Computed values

When monoclinic Cd1 Mg3 O6 Zn2 (No. 6) (uniaxial strain ε = -0.8% along [010]) is calculated with DFT (PBEsol), the calculated lowest direct band-gap energy E_dir is 1.106 eV. When cubic Cs1 H4 Rb3 (No. 221) (uniaxial strain ε = +1.5% along [110]) is calculated with DFT (PBEsol), the calculated lowest direct band-gap energy E_dir is 2.229 eV. When monoclinic Ge3 N8 Si3 (No. 9) (+1.2% biaxial strain parallel to (001)) is calculated with HSE06@PBE, the calculated lowest direct band-gap energy E_dir is 4.500 eV. When beta-cristobalite SiO2 (No. 122) ((001) in-plane biaxial strain of +1%, no out-of-plane cell relaxation) is calculated with HSE06@PBE, the calculated lowest direct band-gap energy E_dir is 7.468 eV. In experiments on unstrained SiO2 (P42/mnm), the optical gap is 8.75 eV (single crystal, 290 K, optical absorption threshold). We ran DFT (PBE) on rhombohedral Al2 O4 Zn1 (No. 160) and found that its calculated lowest direct band-gap energy E_dir is 2.589 eV. We ran HSE06@PBE on alpha-GaPO4 (No. 152) (-1.2% biaxial strain parallel to (0001)) and found that its calculated lowest direct band-gap energy E_dir is 6.478 eV. When unstrained GaPO4 (P3121) is measured, the band gap is 7.1 eV. We ran RPBE on gamma-AlH3 (uniaxial strain ε = -1% along [100]) and found that its calculated lowest direct band-gap energy E_dir is 3.511 eV. In the lab, unstrained AlH3 (R-3c) shows an optical gap of 3.72 eV (powder, UV-vis diffuse reflectance absorption edge). When orthorhombic Al2 As2 In1 Sb1 (No. 44) (uniaxial strain ε = -2% along [001]) is calculated with r2SCAN+D3(BJ), the calculated lowest direct band-gap energy E_dir is 0.964 eV. We ran DFT (r2SCAN) on α-GeTe (R3m) (+1% biaxial strain in the (0001) plane) and found that its calculated lowest direct band-gap energy E_dir is 0.462 eV. We ran B3LYP on trigonal La2 Lu1 O6 Y1 (No. 156) (-1% biaxial strain parallel to (0001)) and found that its calculated lowest direct band-gap energy E_dir is 5.556 eV. We ran DFT (r2SCAN) on cubic Ag1 O3 Ta1 (No. 221) and found that its calculated lowest direct band-gap energy E_dir is 2.628 eV. When trigonal Ga2 Se1 Te1 (No. 156) ((0001) in-plane biaxial strain of +1.6%, no out-of-plane cell relaxation) is calculated with PBE+D3(BJ), the calculated lowest direct band-gap energy E_dir is 0.199 eV. Experiment gives GaTe0.5Se0.5 (alloy, monoclinic, C2/m) a band gap of 1.8 eV (nanostructure, photoluminescence). We ran GW (G0W0 from PBE) on orthorhombic Na1 O1 (No. 71) (-1.2% biaxial strain parallel to (010)) and found that its calculated lowest direct band-gap energy E_dir is 5.314 eV. When hexagonal Ga1 In1 Se2 (No. 187) (-0.8% biaxial strain parallel to (0001)) is calculated with PBEsol+D3(BJ), the calculated lowest direct band-gap energy E_dir is 0.694 eV. We ran PBE0@PBE on Mg3N2O8 (P21/c) (-1% uniaxial strain along [001]) and found that its calculated lowest direct band-gap energy E_dir is 8.006 eV. We ran HSE06@PBE on rhombohedral Ba1 C2 Cd1 O6 (No. 166) and found that its calculated lowest direct band-gap energy E_dir is 4.847 eV.